Calculated properties

## YMn2Cd (space group R3m)
MACE-MPA-0 (machine-learned potential) results
remark: without LO-TO splitting
highest optical phonon frequency at Γ: 216 cm⁻¹

## MgZnO₂ (space group P4/nmm), -2% biaxial strain in the (001) plane
DD-RSH-CAM results
calculated min. direct gap: 6.161 eV
experiment: MgZnO2 (alloy, P63mc): band gap = 4.5 eV (film)

## MgMnNi₄Au₂N₂ (space group I4/mmm)
MACE-MPA-0 (machine-learned potential) results
remark: not the ground state
V/N: 12.0 A^3/atom

## NiSi₂ (space group Fm3̄m), +2% uniaxial strain along [110]
LDA results
calculated band gap Eg: 0.00 eV

## SrMg₅ (space group P6/mmm)
r2SCAN results
V/N: 27.8 A^3/atom

## In₄AlPSb₄ (space group R3m)
PET-OMat-S (machine-learned potential) results
minimum optical phonon frequency ω_min at the Γ point (imaginary modes negative): 25.32 cm⁻¹

## BaCa₄Te₅ (space group C2/m), -4.5% biaxial strain in the (001) plane
PBEsol results
distance from barium to the furthest atom in its first coordination sphere: 3.363 angstrom
strain component in the direction normal to (001): 3.337 %

## FeGa₃ (space group P4₂/mnm)
N12 results
V/N: 15.3 A^3/atom
experiment: volume = 16.07 Å³/atom (diffraction)